Computed values

B3LYP run on Sc3In3Al2N8 (P3m1), neutral Sc vacancy, 32-atom cell finished: computed widest gap near the Fermi level = 1.413 eV, computed gap between filled and empty levels = 1.413 eV, net spin moment of the cell = 3 μB, largest spin moment on one atom = 0.636 μB
DD-RSH-CAM run on barium bismuth niobium oxide (Ba₂BiNbO₆) (#15) finished: computed widest gap near the Fermi level = 3.931 eV, computed gap between filled and empty levels = 3.931 eV [measured: Ba2BiNbO6 (double perovskite, R-3): band gap = 2.8 eV (film, 300 K, UV-vis-NIR absorption)]
r²SCANh run on Ag₂ZnSiO₄ (#7), Ru_Ag (site 2 of 2), with 25% ruthenium finished: computed widest gap near the Fermi level = 1.714 eV, computed gap between filled and empty levels = 1.714 eV, net spin moment of the cell = 3 μB, largest spin moment on one atom = 2.561 μB
DD-r²SCANH run on K₂HTiF₇ (#11), O_F (site 2 of 5), site fraction 1/28 finished: computed widest gap near the Fermi level = 8.310 eV, computed gap between filled and empty levels = 8.310 eV, net spin moment of the cell = 1 μB
hybrid DFT (HSE06) run on BeP2 (P21/c) finished: computed widest gap near the Fermi level = 1.746 eV, computed gap between filled and empty levels = 1.746 eV
hybrid DFT (HSE06) run on α-PbO2-type GeO₂ (#60), P_Ge, site fraction 1/8 finished: computed widest gap near the Fermi level = 3.267 eV, computed gap between filled and empty levels = 0.000 eV [measured: undoped GeO2 (rutile, P42/mnm): band gap = 4.68 eV (10 K, optical absorption)]
hybrid DFT (HSE06) run on Al₆P₃AsSb₂ (#156) finished: computed widest gap near the Fermi level = 0.774 eV, computed gap between filled and empty levels = 0.774 eV
DFT-PBEsol run on potassium tantalum niobium oxide (K₄Ta₃NbO₁₂) (#229), V_K×, 40-atom simulation cell finished: computed widest gap near the Fermi level = 2.125 eV, computed gap between filled and empty levels = 0.000 eV
SOGGA run on Ag2CdGeS4 (Pna21) finished: computed widest gap near the Fermi level = 0.819 eV, computed gap between filled and empty levels = 0.819 eV [measured: band gap = 2.32 eV (orthorhombic, Pna2_1)]
r²SCAN+D3(BJ) run on BiSb₅Te₉ (#156) finished: computed widest gap near the Fermi level = 0.374 eV, computed gap between filled and empty levels = 0.374 eV
B3LYP run on Pb8Sn2S5Se5 (P-1), neutral Sn-on-Pb antisite (site 4 of 4), 40-atom cell finished: computed widest gap near the Fermi level = 0.693 eV, computed gap between filled and empty levels = 0.693 eV
DFT (r2SCAN) run on Mg2CdHgTe4 (Amm2), Bi substituting for Te (next to 1 Cd, 1 Hg and 2 Mg), 1 in 16 finished: computed widest gap near the Fermi level = 0.890 eV, computed gap between filled and empty levels = 0.000 eV